According to optB86b-vdW, GeS2 [P4_2/nmc] (remark: doubtful: it includes the strain energy of another functional's geometry) has a formation enthalpy of -0.43 eV/atom. Experiment gives GeS2 (phase not stated) a formation enthalpy of -125.4 kJ/mol, or -0.4332 eV/atom (298 K).

According to PBE, alpha-quartz SiO2 [P3221] (remark: without LO-TO splitting) has a top zone-centre optical mode of 1138 1/cm. Measurements on it find a highest zone-centre phonon of 1157 cm⁻¹ (1.5 K, infrared reflectivity fit).

At the rSCAN level, Mg3Zn3SSe5 [Cm] shows a computed Eg (direct) of 2.274 eV.

At the PBE level, InGaAlP3 [P3m1] (biaxial ε∥ = -3%, (0001) plane) shows a lattice parameter a of 3.878 angstrom, a unit-cell parameter c of 9.988 angstrom, a density of 3.886 g/cm3, an average nearest-neighbor distance ⟨dNN⟩ of 2.391 angstrom, a shortest Al–X distance (X in the first shell) of 2.362 angstrom and a distance from Al to its farthest first-shell neighbor of 2.376 angstrom.

According to RPBE, TlAlF4 [P4/mmm] (+3% uniaxial strain along [001]) has a mean atomic volume of 15.9 A^3/atom. Experimentally, unstrained TlAlF4 (P4/mmm) has a volume of 13.87 Å³/atom (diffraction).

At the vdW-DF-cx level, W4Cu3 [Fmm2] shows a near-Fermi-level density of states (DOS, window half-width ≈ 0.2 eV) of 0.663 states/eV per atom.

According to PBEsol, ordered Sc0.5In0.25Al0.25N [R-3m] (R-3m chemical order, 20% hetero-pairs) has an energy per atom referenced to the R-3m-ordered phase with 40% unlike pairs of -13.86 meV atom⁻¹.

At the r²SCAN level, YScO3 [P6_3/mmc] shows a transverse sound velocity vt of the polycrystalline aggregate of 4.114 km/s and an elastic Debye temperature θD of 573.6 K.

At the PBE+D3(BJ) level, ordered In0.5Ga0.5P0.25Sb0.75 [P3m1] shows a computed bandgap of 0.00 eV.

At the HSE06 level, ZnAl2O4 spinel shows a computed Eg (direct) of 5.681 eV.

According to r²SCAN+rVV10, ordered Hf0.5Zr0.5Se2 [C2/m] ((100)-plane biaxial strain: +1.5%, cell clamped out of plane) has an E_strain of 5.071 meV atom⁻¹ and an average in-plane stress (tensile positive) of 2.069 GPa.

At the PET-OMat-S (machine-learned potential) level, MnFeAl2 [P4/mmm] (remark: without LO-TO splitting) shows a top zone-centre optical mode of 388 1/cm.

According to LAK, BiVO4 [P2/m] has a computed Eg (direct) of 0.153 eV.

At the PET-MAD-S 1.6 (machine-learned potential) level, ordered ZnS0.6Se0.4 [R3m] (uniaxially strained by -1% along [1-100]) shows an E_strain of 0.582 meV atom⁻¹ and a uniaxial stress σ (positive in tension) of -0.886 GPa.

According to PBEsol, ordered PbZr0.5Ti0.5O3 [P4mm] has a lattice parameter a of 5.629 angstrom, a unit-cell parameter c of 4.264 angstrom, a density of 7.982 g/cm3, an average nearest-neighbor distance ⟨dNN⟩ of 2.037 angstrom, a shortest O–X distance (X in the first shell) of 1.753 angstrom and a distance from O to its farthest first-shell neighbor of 2.084 angstrom.

At the r²SCAN level, ScCrFeCoO6 [R3] (+2.25% [1-100]/[0001] shear strain) shows a largest local magnetic moment (spin contribution) of 3.861 μ_B.